Simulation summary

crystal, space group, case, method, remark, result, experiment
hexagonal LiBeSb, "P63mc, hexagonal", -, LAK, -, volume 17.5 Å³/atom, volume 16.78 Å³/atom (diffraction)
ThOSe, P4/nmm, on the lattice of ThOTe, DFT-PBEsol, doubtful, mean electronic relative permittivity 8.386; long-wavelength refractive index (mean over directions) 2.896, -
trigonal BaSr2Hf3O9, "P-3m1, trigonal", -, DFT-PBEsol, -, volume 13.9 Å³/atom, -
Pb2ZrTiO6, P4/mmm, at 2.5 GPa, DFT-PBEsol, -, lattice constant a 5.660 Å; lattice constant c 4.041 Å; density 8.332 g/cm³; mean distance to the nearest neighbour 2.139 Å; shortest distance from Pb to its first shell of neighbours 2.830 Å; longest distance from Pb to its first shell of neighbours 2.845 Å, -
tetragonal ZrFeAuIn, "P4mm, tetragonal", -, DFT-PBE, -, volume 18.3 Å³/atom, -
ScPb2SbO6, Fm-3m, -, r2SCAN+rVV10, doubtful, hole mass (harmonic mean over directions) 0.886 m_e, -
orthorhombic SnPb3SSe2Te, "Fmm2, orthorhombic", -, DFT-PBEsol, -, computed band gap 0.00 eV, -
cubic scandium, "Im-3m, cubic", -, MS2, -, density of states within about 0.2 eV of the Fermi level 2.320 states/eV per atom; mean Fermi velocity 2.295 10⁵ m/s, -
cubic CuPtNiGa, "F-43m, cubic", -, SevenNet-l3i5 (machine-learned potential), -, formation energy -0.37 eV/atom, -
orthorhombic FeCoNi, "Imm2, orthorhombic", -1% uniaxial strain along [100], MACE-MPA-0 (machine-learned potential), -, volume 11.2 Å³/atom, -
hexagonal FePd9, "P-6m2, hexagonal", -, PET-OMat-S (machine-learned potential), -, bulk modulus 157 GPa, -
perovskite-type ScRh3B, -, -, SCAN, -, volume 13.5 Å³/atom, volume 13.56 Å³/atom (diffraction)